Calculated properties

Measurements on Ta (Im-3m) find a volume of 18.01 Å³/atom (diffraction). tantalum metal (Ta) (space group Im-3m) was studied in optB88-vdW, where its volume equals 18.2 Å³ per atom.
Within PBE, ordered Al0.5Ga0.5Sb (space group P-4m2) is found to have a volume of 30.1 Å³ per atom.
Within LDA, In4AsN2Sb (space group Pmm2) is found to have a volume of 22.1 Å³ per atom.
Within r²SCAN, WMoN (space group I-4m2) is found to have a volume of 12.1 Å³ per atom.
Within PBE, CeHfO4 (space group P4/mmm) is found to have a volume of 12.2 Å³ per atom.
InGaP2 (space group P3m1) was studied in PBEsol, where its volume equals 22.6 Å³ per atom.
Within PBE, HfTiN (space group Pmn2_1) is found to have a volume of 14.0 Å³ per atom.
Within MACE-MPA-0 (machine-learned potential), TiVGe4 (space group F222) is found to have a volume of 15.4 Å³ per atom.
GaAl2PAs2 (space group P3m1) was studied in PET-OMat-S (machine-learned potential), where its volume equals 22.7 Å³ per atom.
When TiCu (P4/nmm) is measured, the volume is 14.22 Å³/atom (diffraction). Within PET-OMat-S (machine-learned potential), γ-TiCu (space group P4/nmm) is found to have a volume of 14.3 Å³ per atom.
SnHf3O8 (space group Immm) was studied in PBEsol, where its volume equals 12.3 Å³ per atom.
Within PBE+D3(BJ), Ti3SnS8 (space group P-3m1) is found to have a volume of 19.3 Å³ per atom.
Within Stillinger-Weber (force field), Cd4Se2STe (space group Pmm2) is found to have a volume of 28.4 Å³ per atom.
LuScP2 (space group P4/mmm) was studied in PBE, where its volume equals 19.9 Å³ per atom.
Within PBEsol, TiWAsP (space group Imm2) is found to have a volume of 15.2 Å³ per atom.
Within PET-MAD-S 1.6 (machine-learned potential), Hf3AlC (space group Cmcm) is found to have a volume of 17.2 Å³ per atom.
CuPt-ordered In0.5Ga0.5Sb was studied in PBEsol, where its volume equals 31.6 Å³ per atom.
Experimentally, FeTe (P63/mmc) has a volume of 17.67 Å³/atom (diffraction). tetragonal iron monotelluride was studied in PBE+D3(BJ), where its volume equals 20.4 Å³ per atom.
In the lab, HfO2 (P21/c) shows a volume of 11.53 Å³/atom (diffraction). rutile hafnium dioxide was studied in PBE, where its volume equals 12.8 Å³ per atom.
As measured, YNi5 (P6/mmm) has a volume of 13.58 Å³/atom (diffraction). YNi5 (space group P6/mmm) was studied in PBEsol, where its volume equals 13.0 Å³ per atom.
Within CHGNet 0.3.0+D3(BJ) (machine-learned potential), ordered WS1.5Se0.5 (space group C2/m) is found to have a volume of 18.2 Å³ per atom.
ordered Ba0.5Sr0.5Zr0.5Ti0.5O3 (space group F-43m) was studied in PBE, where its volume equals 13.8 Å³ per atom.
Within PBEsol, ordered In0.25Ga0.75P0.5As0.5 (space group Pm) is found to have a volume of 22.6 Å³ per atom.
ordered Sn0.5Ge0.5 (space group I-4m2) was studied in PBEsol, where its volume equals 22.5 Å³ per atom.